ScAuGa(11-20) surface (space group P63/mmc), 6.6 Å slab by r2SCAN → surface energy σ 1.59 J/m²
CdHg2Zn3Te6 (space group Pmm2) by Stillinger-Weber (force field) → cell volume per atom 31.0 A^3/atom
Fe4RhPt (space group F-43m), neutral Rh vacancy, 24-atom cell, from the pure elements by PBEsol → defect formation energy 2.65 eV
NiNbO4 (space group I41md), neutral O vacancy (next to 1 Nb and 2 Ni), 36-atom cell by HSE06 (remark: doubtful: the run may have ended in a false, metastable or unconverged electronic or spin state) → theoretical largest gap near E_F 0.498 eV, theoretical highest occupied to lowest unoccupied eigenvalue gap 0.000 eV, largest local spin magnetic moment μ_spin 1.619 Bohr magnetons
molybdenum(IV) telluride (MoTe2) (space group P-6m2), 2D sheet, 1 ML by HSE06 → theoretical electronic band gap 1.48 eV [measured: MoTe2 (P63/mmc): optical gap = 1.19 eV (film, 1 layer, 2 K, photoluminescence)]
ZrTaNi2Ge4 (space group P4mm) by r2SCAN → cell volume per atom 15.4 A^3/atom
Nb2SnPb3 (space group Fdd2) by PET-MAD-S 1.6 (machine-learned potential) → bulk modulus B_0 85 GPa
Au6Cu7(10-11) surface (space group R-3m), 12.6 Å slab by r2SCAN → ⟨d_NN⟩ 2.551 Å, z_max − z_min of the slab's atomic positions 11.83 Å, separation of the closest pair of atoms 2.436 Å
Cr3Mn3O8 (space group C2/m), neutral missing Mn atom (4-fold site), supercell size: 28 atoms, reference: pure elements by vdW-DF-C09 (remark: not the ground state; doubtful: it includes the strain energy of another functional's geometry) → defect formation energy 1.21 eV
ZrCoGe(001) surface (space group P4/nmm), 6.4 Å slab by r2SCAN → theoretical electronic band gap 0.00 eV
Ti6Co5Ir (space group Immm) by HSE06 → DOS near E_F (about ±0.4 eV) 0.389 states/eV per atom, degree of spin polarisation around E_F 59.49 %, largest local spin magnetic moment μ_spin 1.730 Bohr magnetons
Zr5Fe4Rh (space group P4/mmm) by r2SCAN → DOS near E_F (about ±0.2 eV) 0.796 states/eV per atom, degree of spin polarisation around E_F -17.96 %, largest local spin magnetic moment μ_spin 2.079 Bohr magnetons
CuAgZnSiSe2Te2 (space group C2) by PET-OMAD-S (machine-learned potential) → ΔH_f -0.21 eV per atom
Ca2Pt3PdAl4 (space group P-4m2), Ag-for-Pt substitution (4-fold site), substitution level 1/12 by r2SCAN → lattice parameter a 4.317 Å, unit-cell parameter c 10.11 Å, doped-site bond distance d_avg, averaged over the 4 nearest neighbours 2.590 Å, volume change per atom 0.708 %
MoCuRu3Ni3 (space group Pmm2) by r2SCAN → ΔH_f 0.12 eV per atom
V6PtGa (space group Pm-3), neutral Pt vacancy, 32-atom cell, from the pure elements by LDA (remark: doubtful: it includes the strain energy of another functional's geometry) → defect formation energy 5.57 eV
SrTeH2F4 (space group P-1) by PBEsol (remark: doubtful: the cell and its end members may not have kept one structure) → enthalpy of mixing ΔH_mix from the C2/m end members SrTeF6 and SrTeH6 60.14 meV/atom
monoclinic aluminum orthoniobate, Ta-for-Al substitution, substitution level 1/6 by r2SCAN → theoretical largest gap near E_F 3.432 eV, theoretical highest occupied to lowest unoccupied eigenvalue gap 0.521 eV
TaPtSe2Te2 (space group P-3m1), P substituting for Se, 1 in 8 by LDA → DOS near E_F (about ±0.4 eV) 0.412 states/eV per atom
CsErS2 (space group R-3m) by PBEsol → lattice parameter a 4.039 Å, unit-cell parameter c 23.54 Å, ρ 5.457 g cm⁻³, ⟨d_NN⟩ 2.901 Å, separation of the closest pair of atoms 2.726 Å [measured: a = 4.039, c = 24.017 Å]
zinc indium selenide (ZnIn2Se4) (space group I41/amd), Ga-for-Zn substitution, substitution level 1/4 by HSE06 → theoretical largest gap near E_F 0.537 eV, theoretical highest occupied to lowest unoccupied eigenvalue gap 0.000 eV [measured: undoped ZnIn2Se4 (thiogallate, I-4): band gap = 1.74 eV (300 K, indirect, optical)]
Y2TiPd9 (space group P4/mmm), neutral antisite Pd on the Y sublattice, supercell size: 24 atoms, reference: pure elements by MS-PBEl (remark: doubtful: it includes the strain energy of another functional's geometry) → defect formation energy 3.66 eV
Hf2PtS3Se3, neutral S vacancy (site 2 of 3) in a sheet, 27-atom cell by PBEsol → theoretical highest occupied to lowest unoccupied eigenvalue gap 0.162 eV
LiAuP2 (space group C2/m), Sb-for-P substitution, 3.12% Sb doping by PBE0+SOC (remark: doubtful: the cell isn't fully relaxed) → theoretical largest gap near E_F 1.505 eV, theoretical highest occupied to lowest unoccupied eigenvalue gap 1.505 eV